{"compound": "Ga3S2Sb3Se6Te", "system": "isolated sheet", "method": "PBE+D3(BJ)", "calculated band gap [eV]": 0.44}
{"compound": "Li2ZnCdP2", "space_group": "P-4m2", "method": "HSE06@PBE", "calculated band gap [eV]": 1.71}
{"compound": "HfS2Se2Sn", "space_group": "No. 8", "system": "isolated sheet, 1 layer", "method": "LDA", "calculated band gap [eV]": 0.00}
{"compound": "AsNb2P (010) surface", "space_group": "No. 44", "system": "5.2 Å film", "method": "PBEsol", "calculated band gap [eV]": 0.00}
{"compound": "Ge2SSe", "space_group": "No. 11", "system": "isolated sheet, 1 layer", "method": "HSE06@PBE", "calculated band gap [eV]": 1.83, "observed": "bulk Ge2SSe (alloy, Pnma): band gap = 1.28 eV (optical absorption)"}
{"compound": "indium aluminum oxide InAlO3", "space_group": "No. 12", "system": "(100) surface, 18.9 Å film", "method": "PBEsol", "calculated band gap [eV]": 2.51}
{"compound": "yttrium scandium indium nitride YSc2InN4", "space_group": "No. 119", "system": "(100) surface, 11.6 Å film", "method": "HSE06", "calculated band gap [eV]": 1.96}
{"compound": "GeO2", "system": "(001) film, about 7 Å thick, with Sn for the outermost Ge", "method": "HSE06@PBE", "calculated band gap [eV]": 1.85}
{"compound": "Janus SSeSn", "space_group": "No. 156", "system": "isolated sheet, 1 layer", "method": "HSE06@PBE", "calculated band gap [eV]": 1.59, "observed": "SSeSn (alloy, P-3m1): band gap = 1.59 eV (nanostructure, diffuse reflectance)"}
{"compound": "scandium indium nitride Sc3In2N5", "space_group": "No. 12", "method": "B3LYP", "calculated band gap [eV]": 2.97}
{"compound": "tin molybdenum tungsten oxide Sn2MoWO10", "space_group": "No. 6", "method": "PBEsol", "calculated band gap [eV]": 1.19}
{"compound": "MoNbS2Se2", "system": "isolated sheet", "method": "PBE+SOC", "calculated band gap [eV]": 0.00}
{"compound": "Zn2STe", "space_group": "R3m", "system": "(11-20) surface, 6.1 Å film", "method": "PBE0@PBE", "calculated band gap [eV]": 3.31, "observed": "bulk ZnS0.5Te0.5 (alloy): band gap = 2.36 eV"}
{"compound": "thortveitite-type indium disilicate", "method": "HSE06@PBE", "calculated band gap [eV]": 4.50}
{"compound": "Ba6GeO10Si", "space_group": "No. 121", "method": "HSE06@PBE", "calculated band gap [eV]": 4.96}
{"compound": "spinel Ni3O4", "method": "PBE+U", "calculated band gap [eV]": 0.00}
{"compound": "face-centered cubic palladium (111) surface", "system": "8.9 Å film", "method": "PW91", "calculated band gap [eV]": 0.00, "observed": "bulk Pd (Fm-3m): band gap = 0 eV (a metal, no gap)"}
{"compound": "Ni4TiSiO8", "space_group": "F-43m", "method": "PBEsol", "remark": "doubtful", "calculated band gap [eV]": 0.77}
{"compound": "Sc2InAl2N5", "space_group": "Imm2", "method": "LDA", "calculated band gap [eV]": 1.29}
{"compound": "rocksalt lead selenide", "space_group": "No. 225", "method": "RPBE", "calculated band gap [eV]": 0.35, "observed": "band gap = 0.28 eV (direct)"}
{"compound": "Li2CdSiO4", "space_group": "C2221", "method": "HSE06@PBE", "calculated band gap [eV]": 4.42}
{"compound": "GeSe6Sn2", "space_group": "No. 162", "system": "isolated sheet, 1 layer", "method": "HSE06@PBE", "calculated band gap [eV]": 1.09}
{"compound": "GaAl2AsSb2", "space_group": "Imm2", "system": "(010) surface, 12.7 Å film", "method": "r2SCAN", "calculated band gap [eV]": 0.74}
{"compound": "ruthenium palladium silicide RuPdSi4", "space_group": "No. 166", "system": "(11-20) surface, 4.0 Å film", "method": "r2SCAN", "calculated band gap [eV]": 0.00}
{"compound": "WMoTe2S2", "space_group": "P3m1", "method": "HSE06", "calculated band gap [eV]": 0.87}
{"compound": "SSeSn2", "space_group": "No. 26", "system": "isolated sheet, 2 layers", "method": "r2SCAN", "calculated band gap [eV]": 1.15}
{"compound": "AlAs3Ga2In3P3 (10-10) surface", "space_group": "No. 157", "system": "6.2 Å film", "method": "HSE06@PBE", "calculated band gap [eV]": 1.52}
{"compound": "tausonite (strontium titanate)", "method": "MS2", "calculated band gap [eV]": 2.25, "observed": "band gap = 3.2 eV (powder, photoelectrochemical photocurrent spectrum)"}
{"compound": "In3SSe2", "space_group": "No. 8", "method": "PBE+D3(BJ)", "calculated band gap [eV]": 0.44}
{"compound": "K3P (potassium phosphide)", "space_group": "No. 194", "system": "(10-11) surface, 8.9 Å film", "method": "r2SCAN", "calculated band gap [eV]": 0.18}
{"compound": "BiSbTe3", "space_group": "No. 10", "system": "isolated sheet, 1 layer", "method": "HSE06@PBE", "calculated band gap [eV]": 1.20}
{"compound": "GeSb2Te4 (GST124)", "space_group": "No. 160", "system": "isolated sheet, 1 layer", "method": "r2SCAN+rVV10", "calculated band gap [eV]": 0.54}